As measured, LiNO3 (R-3c) has a = 4.692, c = 15.206 Å (calcite type (NaNO3 structure), hexagonal cell, 293 K).
Q: What does r2SCAN give for LiNO3 [R-3c]?
A: The cell length a is 4.686 Å and the lattice parameter c is 15.008 Å.

Task: estimate the vdW-DF3-opt2 result for α-PbAlO(BO3).
Answer: C33 156 GPa, C44 89.9 GPa and C66 56.1 GPa

Experimentally, NaNbO3 (Pbcm) has a = 3.915 Å (perovskite, on the paper's own axes).
Q: What does revTPSS give for P-phase NaNbO3?
A: The cell length a is 5.532 Å, the unit cell dimension b is 5.599 Å and the lattice parameter c is 15.561 Å.

As measured, SnGeS3 (P21/c) has a volume of 24.47 Å³/atom (diffraction).
Q: What does r2SCAN give for SnGeS3 [No. 14]?
A: The cell volume per atom is 26.6 A^3/atom.

Task: estimate the LC-ωPBE result for Th2Se5 [No. 60] (on the r2SCAN structure).
Answer: calculated E_gap 5.27 eV

Experiment gives Nb3Se5Cl7 (P21/m) a volume of 24.81 Å³/atom (diffraction).
Q: What does optB88-vdW give for Nb3Se5Cl7 [P21/m]?
A: The cell volume per atom is 25.1 A^3/atom.

Experimentally, Ta3N5 (Cmcm) has a = 3.886, b = 10.212, c = 10.262 Å (diffraction, on the paper's own axes).
Task: estimate the r²SCAN+D4 result for orthorhombic Ta3N5.
Answer: cell length a 3.866 Å, unit cell dimension b 10.244 Å and lattice parameter c 10.278 Å

When LuPO4 (I41/amd) is measured, a = 6.792, c = 5.955 Å (zircon).
Task: estimate the HSE06+D3 result for zircon-type LuPO4 [No. 141].
Answer: cell length a 6.768 Å and lattice parameter c 5.931 Å

As measured, Bi2Hg3S2Cl8 (C2/m) has a band gap of 3.26 eV (optical measurement).
Task: estimate the evGW0 result for Bi2Hg3S2Cl8 [No. 12] (on the r2SCAN+rVV10 structure).
Answer: calculated direct band gap 4.95 eV

Experimentally, Ba4B11O20F (Cmc21) has a volume of 12.04 Å³/atom (296 K, diffraction).
Q: What does rev-vdW-DF2 give for Ba4B11O20F [Cmc21]?
A: The cell volume per atom is 12.1 A^3/atom.

Task: estimate the PBE+U result for WCl4 [No. 12].
Answer: calculated E_gap 1.39 eV

Measurements on CaS (Fm-3m) find a band gap of 4.4 eV (indirect).
Q: What does SCAN give for rock-salt CaS?
A: The calculated E_gap is 2.81 eV.